First-principles data

When Zr$_3$TiO$_8$ (P-43m, no. 215) (at 7.5 GPa) is calculated with rigid-ion Morse (force field), the volume is 10.8 Å³ per atom.
When BAl$_6$N$_6$Sb (R3m, no. 160) is calculated with r²SCAN, the volume is 12.0 Å³ per atom.
We ran GGA-PBEsol on CaSc2SiO6 (Cc) and found that its volume is 12.4 Å³ per atom.
We ran r²SCAN on Rb2HgRuF6 (Fm-3m) and found that its volume is 21.1 Å³ per atom.
When Sc$_2$AlSi$_2$ (Immm, no. 71) is calculated with HSE, the volume is 17.4 Å³ per atom.
When Ti$_3$Pd$_4$Si$_4$ (Immm, no. 71) is calculated with MACE-MPA-0 (machine-learned potential), the volume is 15.1 Å³ per atom.
When Ge$_3$Si$_2$C (P3m1, no. 156) (at 6 GPa) is calculated with MACE-MPA-0 (machine-learned potential), the volume is 17.3 Å³ per atom.
We ran GGA-PBEsol on MgPb$_3$SnTe$_5$ (R3m, no. 160) and found that its volume is 31.5 Å³ per atom.
When ZnAl$_2$SnN$_4$ (Pm, no. 6) (+1% biaxial strain in the (001) plane) is calculated with GGA-PBEsol, the volume is 12.1 Å³ per atom.
When Co$_2$Pt$_4$AuNi (P4mm, no. 99) is calculated with PET-OMat-S (machine-learned potential), the volume is 14.3 Å³ per atom.
In the lab, MgCuSb (F-43m) shows a volume of 19.55 Å³/atom (diffraction). When half-Heusler MgCuSb is calculated with PBEsol+D3(BJ), the volume is 18.6 Å³ per atom.
Measurements on unstrained CrSi2 (P6422) find a volume of 12.02 Å³/atom (diffraction). When C40 chromium disilicide (P6$_2$22, no. 180) (-1.5% biaxial strain in the (0001) plane) is calculated with GGA-PBEsol, the volume is 11.3 Å³ per atom.
When V$_6$CrGe (Pm-3, no. 200) (at 3 GPa) is calculated with r²SCAN, the volume is 12.9 Å³ per atom.
In experiments on LiLa2RuO6 (P21/c), the volume is 12.20 Å³/atom (diffraction). We ran r²SCAN on double perovskite LiLa$_2$RuO$_6$ and found that its volume is 12.3 Å³ per atom.
We ran GFN1-xTB (tight binding) on Al$_5$P$_2$As$_3$ (I-4m2, no. 119) (at 1 GPa) and found that its volume is 21.2 Å³ per atom.
We ran r²SCAN on Y$_4$PtAl$_3$ (Pmm2, no. 25) (-3% biaxial strain in the (010) plane) and found that its volume is 23.3 Å³ per atom.
When MoAl$_2$ (I4/mmm, no. 139) is calculated with LDA, the volume is 14.8 Å³ per atom.
We ran GGA-PBEsol on stannite Ag$_2$ZnSiSe$_4$ and found that its volume is 23.5 Å³ per atom.
We ran EAM (force field) on Fe$_2$CoNi$_9$ (P4/mmm, no. 123) and found that its volume is 11.0 Å³ per atom.
When AlGeO6Ta (P4_2nm) (+2% axial strain in the [001] direction) is calculated with GGA-PBEsol, the volume is 10.1 Å³ per atom.
We ran r²SCAN+D3(BJ) on TeO$_2$H$_2$ (P4/mmm, no. 123) (remark: doubtful: two programs disagree under rev-vdW-DF2) and found that its volume is 21.4 Å³ per atom.
We ran SevenNet-0 (machine-learned potential) on Mg$_4$Zn$_2$S$_3$Te$_3$ (P3m1, no. 156) (at 3 GPa) and found that its volume is 25.4 Å³ per atom.
We ran GGA-PBEsol on Cs$_4$BeAs$_2$ (R-3m, no. 166) and found that its volume is 41.4 Å³ per atom.
When Co$_5$Pd$_3$ (R3m, no. 160) (spins ferromagnetic) is calculated with GGA-PBEsol, the volume is 12.2 Å³ per atom.